Computed values

According to BLYP, the (100) surface of Li2Mg in Cmcm (7.3 Å film) has a surface energy γ of 0.5 J/m^2.
At the PBEsol level, neutral V_{Y} in B2 YAu (supercell size: 32 atoms) shows a N(E) within ~0.4 eV of EF of 0.661 states/eV per atom.
According to PBEsol+D3(BJ), Cd4 S2 Se1 Te1 in Pm, No. 6 (remark: doubtful: it includes the strain energy of another functional's geometry) has an E_mix (ref. Cd2SSe and Cd2STe, both P3m1) of 1.792 meV per atom.
At the PBEsol level, a neutral Mg vacancy (site 1 of 2) in MgS in P63mc (32-atom cell, S-rich) shows an energy of formation of 3.2 eV.
At the PBE level, a N2 Si1 Zn1(11-20) slab in R-3m, No. 166 (5.7 Å thick film) shows a surface energy γ of 1.2 J/m^2.
At the SCAN level, a 2D slab of alpha-GeSe (4 ML) shows a calculated Eg of 1.0 eV. Experimentally, GeSe (Pnma) has a band gap of 1.26 eV (nanostructure, 4 layers, diffuse reflectance).
According to LDA, Ga2 Se1 Te1 in P3m1, No. 156 has a calculated width of the largest electronic gap close to EF of 0.236 eV and a calculated gap between the highest occupied and lowest unoccupied levels of 0.236 eV. In the lab, GaTe0.5Se0.5 (alloy, monoclinic, C2/m) shows a band gap of 1.8 eV (nanostructure, photoluminescence).
According to r²SCAN+SOC, Nb1 Si8 Ta2 Ti4 V1 in Cmmm, No. 65 has a N(E) within ~0.4 eV of EF of 0.505 states/eV per atom.
According to PBE, a Ru2 Ta1 Ti1(110) slab in P4/mmm, No. 123 (6.6 Å thick film) has an electron work function of 4.6 eV.
At the PBEsol level, a 2D slab of Ga4 S1 Se1 Te2 shows an avg. NN distance rNN of 2.472 angstrom, a geometric thickness (center to center of the outermost atoms) of 4.912 angstrom, a cell length a of 3.863 angstrom, a unit-cell parameter b of 6.683 angstrom and an average distance between Ga and its 4 nearest neighbours of 2.508 angstrom.
At the PBE level, a 2D slab of Br1 Ge1 N1 Sn1 shows a formation energy per atom of -0.1 eV atom⁻¹.
According to WC, an Au1 In4(110) slab in Ccce, No. 68 (11.1 Å thick film) has an electron work function of 4.1 eV.
At the SevenNet-0 (machine-learned potential) level, CdZnO2 in R3m shows a formation energy per atom of -1.2 eV atom⁻¹.
According to SevenNet-l3i5 (machine-learned potential), neutral Ga_{Al} (site 1 of 2) in Al2 Ga1 In3 N6 in P3m1, No. 156 (36-atom supercell, elemental reference states) has an energy of formation of 1.6 eV.
According to PBEsol, C2 Ge3 Si5 in Cm, No. 8 has a calculated Eg of 0.0 eV.
According to r²SCAN, Pb4 Sb1 in P-1, No. 2 has a N(E) within ~0.4 eV of EF of 0.536 states/eV per atom.
At the PBEsol level, neutral Si_{i} in Mo1 Pt2 Si3 in Pmc2_1, No. 26 (supercell size: 24 atoms) shows a N(E) within ~0.4 eV of EF of 0.349 states/eV per atom.
According to revTPSS, Cd3 Hg2 S1 Te4 in Cm, No. 8 (remark: doubtful: it includes the strain energy of another functional's geometry) has an E_mix (ref. Hg5STe4 and Cd5STe4, both Imm2) of 6.744 meV per atom.
At the optB86b-vdW level, a 2D slab of Nb1 S2 Se2 W1 in Cm, No. 8 (2 ML) (remark: doubtful) shows an electron work function of 6.0 eV.
At the PBEsol level, a Co1 Rh1(11-20) slab in R-3m, No. 166 (5.2 Å thick film) shows an avg. NN distance rNN of 2.447 angstrom, a slab thickness d between the centres of the outermost atoms of 3.831 angstrom and a minimum interatomic distance of 2.413 angstrom.
At the PBEsol level, neutral V_{C} (next to 4 Hf and 2 Zr) in C4 Hf3 Zr1 in Cmmm, No. 65 (32-atom supercell, elemental reference states) shows an energy of formation of 1.3 eV.
At the SevenNet-0 (machine-learned potential) level, As1 O14 Sb3 Si2 in P3, No. 143 shows a mean atomic volume of 15 Å³ per atom.
According to PBE, Ge2 Se2 Sn1 Te1 in P3m1, No. 156 has a cell length a of 4.147 angstrom, a length of lattice vector c of 10.71 angstrom, a mass density of 5.722 g/cc, an avg. NN distance rNN of 2.802 angstrom and a minimum interatomic distance of 2.721 angstrom.
At the r²SCAN+rVV10 level, a 2D slab of Pt1 Se4 Sn1 in P2/m, No. 10 (2 ML) shows a cleaving energy of 0.3 J/m^2.